Simulation summary

AlGaInO₆Sc [Cm, no. 8], +2.4% biaxial strain in (001), no Poisson relaxation | GGA-PBEsol | directional harmonic mean hole mass ⟨1/m_h*⟩⁻¹ 2.746 m_e | ΔE vs. the undeformed cell 13.81 meV per atom | average of the two in-plane principal stresses (tension taken as positive) 7.829 GPa
ordered PdSe₀.₅Te₀.₅ [P6̄m2, no. 187], +2% equibiaxial strain in (0001) | PBE+SOC | D(E) averaged from about 0.2 eV below to about 0.2 eV above E_F 0.590 states/eV per atom
ordered Hg₀.₅Zn₀.₅Se₀.₅Te₀.₅ [P2, no. 3], -3% equibiaxial strain in (001) | GGA-PBEsol | longest center-to-vertex distance in the Zn coordination polyhedron 2.773 Å | strain perpendicular to the (001) plane 2.903 %
FeNi [P6̄m2, no. 187] | GGA-PBEsol | atomic volume 10.7 A^3/atom; vs experiment: FeNi (P4/mmm): volume = 11.49 Å³/atom (diffraction)
Al₃As₂P [P3m1, no. 156] | HSE03 | calculated electronic band gap 1.88 eV
tetragonal BiBrO | PBE+D3(BJ) | atomic volume 20.9 A^3/atom; vs experiment: volume = 20.64 Å³/atom (diffraction)
B₂C₂Cd₃Ge₃ [P6̄m2, no. 187] | r²SCAN | atomic volume 15.6 A^3/atom
Hf2ZrS6 [P-3m1], +1.5% uniaxial strain along [1-100] | PBE+D3(BJ) | atomic volume 21.9 A^3/atom
InAlSb2 [P3m1], +1.5% uniaxial strain along [11-20] | HSE06@PBE | calculated minimum direct band gap 0.904 eV
Ni [Im3̄m, no. 229] | RPBE | magnetic moment 0.58 μB/atom; vs experiment: Ni (bcc, Im-3m): saturation moment per atom = 0.52 μB (film under 3.5 nm thick on GaAs(001))
ordered InP₀.₂As₀.₈ [I4̄, no. 82], +2% biaxial strain in (001), no Poisson relaxation | GFN1-xTB (tight binding) | ΔE vs. the undeformed cell 7.744 meV per atom | average of the two in-plane principal stresses (tension taken as positive) 2.130 GPa
Ga₄NSb₃ [P4̄3m, no. 215] | r²SCAN+SOC (remark: doubtful) | D(E) averaged from about 0.2 eV below to about 0.2 eV above E_F 0.338 states/eV per atom
InGa2AlSb4 [R3m] | GGA-PBEsol | formation energy -0.09 eV per atom
AgGaTe₂ [I4̄2d, no. 122] | GGA-PBE | calculated electronic band gap 0.20 eV; vs experiment: band gap = 1.32 eV (chalcopyrite, direct)
Au₂CuSn₃ [R3̄c, no. 167], under 1.5 GPa pressure | r²SCAN | atomic volume 21.3 A^3/atom
β-TaNO [P21/c] | GGA-PBE | calculated electronic band gap 1.92 eV; vs experiment: band gap = 2.37 eV (powder, optical)
Li₂S₄ScTa [P2/m, no. 10], at the lattice parameters of Li₂ScTaSe₄ | GGA-PBE | D(E) averaged from about 0.2 eV below to about 0.2 eV above E_F 0.458 states/eV per atom
BaH₂ [Fm3̄m, no. 225] | GGA-PBE | calculated minimum direct band gap 2.099 eV
low cristobalite (O₂Si), -0.75% equibiaxial strain in (001) | HSE03 | calculated electronic band gap 7.14 eV; vs experiment: unstrained O2Si (amorphous, fused silica): band gap = 9.0 eV (298 K)
Ag₂GeMnO₄ [Pc, no. 7] | PBE+U | a 5.761 Å | length of lattice vector b 5.789 Å | c lattice constant 9.127 Å | interaxial angle β in the conventional cell 128.4 degrees
ReTe₂, two-dimensional (2D) nanosheet, at the lattice parameters of WTe₂ | GGA-PBE | D(E) averaged from about 0.2 eV below to about 0.2 eV above E_F 0.814 states/eV per atom | spin polarization near E_F 65.16 % | highest spin moment of any atom 0.838 Bohr magnetons
Al₂NiRu [P4/mmm, no. 123], +2% equibiaxial strain in (001) | GGA-PBEsol | a 3.033 Å | c lattice constant 5.593 Å | density 6.899 g cm⁻³ | average nearest-neighbor distance ⟨d_NN⟩ 2.559 Å | minimum first-shell distance around Ru 2.557 Å | longest center-to-vertex distance in the Ru coordination polyhedron 3.033 Å
Rh3Si2 [P-3m1] | GGA-PBE | D(E) averaged from about 0.2 eV below to about 0.2 eV above E_F 0.244 states/eV per atom
ordered Al₀.₅Ga₀.₅P₀.₅As₀.₅ [Pmm2, no. 25] | PBE0@PBE | calculated minimum direct band gap 2.754 eV